Simulation summary

formula; symmetry; system; functional; remark; result; measured
silicon arsenide (SiAs); No. 160; -; LDA; -; calculated minimum vertical band gap 1.398 eV; SiAs (C2/m): band gap = 1.45 eV (powder, diffuse reflectance)
hexagonal cesium vanadium trichloride; -; -; HSE06; -; highest spin moment of any atom 2.665 μB; ordered moment = 1.9 μB (CsNiCl3 type, single crystal, for V, extrapolated to 0 K)
Sn₃YN₄; No. 194; -; PBEsol; -; mean atomic volume 14 Å3/atom; -
HfCu; No. 221; -; r2SCAN; -; heat of formation -0.1 eV/atom; -
MnMgRb₂F₆; No. 123; -; LDA+U; not the ground state; magnetic moment 0.5 μB per atom; -
SnAu; R-3m; -; r2SCAN; -; mean atomic volume 23 Å3/atom; SnAu (P63/mmc): volume = 22.35 Å³/atom (diffraction)
AlTi₃N₂ MAX phase; -; -; PBEsol; without LO-TO splitting; highest-frequency Γ mode without LO–TO splitting 587 1/cm; -
Zn₃Mg₂SSe₄; No. 160; +1.5% (10-10) biaxial strain; r2SCAN; -; "lattice constant c 50.52 angstrom; calculated density 4.140 g/cm³; mean NN distance 2.458 angstrom; min. Zn–1NN distance 2.350 angstrom; largest Zn–ligand distance in the first coordination shell 2.487 angstrom; εzz (z normal to the (10-10) plane) -1.261 %"; -
PdTiSi; No. 129; -; SevenNet-0 (machine-learned potential); -; lowest ω_opt(Γ) (< 0 if imaginary) 53.53 1/cm; -
BaSrRhSi; R3m; -; r2SCAN; doubtful; average band velocity magnitude at EF 2.703 10⁵ m/s; -
RhNb₈; No. 139; -; HSE06; -; mean atomic volume 17 Å3/atom; -
copper peroxide (CuO₂); No. 166; -; r2SCAN+D3(BJ); -; mean atomic volume 10 Å3/atom; CuO2 (Fmmm): volume = 18.93 Å³/atom (diffraction)
InAl3N2P2; P3m1; -; RPA@r2SCAN; -; heat of formation -0.5 eV/atom; -
GaBAs₂; No. 26; -; GW (G0W0@r2SCAN); -; calculated minimum vertical band gap 1.034 eV; -
La₆P₂SbAs₃; No. 8; -; r2SCAN+D3(BJ)-ATM; doubtful: it includes the strain energy of another functional's geometry; heat of formation -1.8 eV/atom; -
MgHg₃STe₃; No. 160; -; MACE-MPA-0 (machine-learned potential); -; bulk modulus K 36 GPa; -